Calculations on the lithium lead fluoride LiPbF3 [R-3c, rhombohedral] with DFT-r2SCAN yield a theoretical band gap Eg of 4.64 eV.
Calculations on NaO10SiSrTi2V [C2, monoclinic] with DFT-r2SCAN yield a theoretical band gap Eg of 3.08 eV.
With DFT-HSE06, we obtain for the strontium gallium arsenide SrGa2As2 [P63/mmc, hexagonal] a theoretical band gap Eg of 0.36 eV.
Calculations on MgIr2 [P63/mmc] with DFT-r2SCAN yield a theoretical band gap Eg of 0.00 eV.
With DFT-r2SCAN, we obtain for the Cu-Tl-Ga compound CuTlGa2 [P4/nmm, tetragonal] (no spin) a theoretical band gap Eg of 0.00 eV.
With an optimally tuned hybrid with spin-orbit coupling, we obtain for O9Se4Zn2 [C2, monoclinic] a theoretical band gap Eg of 3.53 eV.
With G0W0 with spin-orbit coupling, we obtain for the magnesium mercury telluride Mg2HgTe3 [Imm2, orthorhombic] a theoretical band gap Eg of 2.25 eV.
Calculations on the magnesium scandium tantalum oxide Mg2ScTaO6 [R3, rhombohedral] with DFT-HSE06 yield a theoretical band gap Eg of 5.82 eV.
With HSE06+D3, we obtain for Ruddlesden-Popper Ba2O4Zr a theoretical band gap Eg of 4.64 eV.
Calculations on PbClF [P-62m] with DFT-HSE06 yield a theoretical band gap Eg of 4.30 eV. Experiment gives PbClF (P4/nmm) an optical gap of 4.59 eV (single crystal, transmission edge).
Calculations on the sodium tantalum oxide NaTaO3 [R3c, rhombohedral] with DFT-r2SCAN yield a theoretical band gap Eg of 3.43 eV. In experiments on NaTaO3 (perovskite, Pnma), the band gap is 4.0 eV (powder, diffuse reflectance).
With DFT-HSE06, we obtain for NbBr4 [C2/m] a theoretical band gap Eg of 1.79 eV.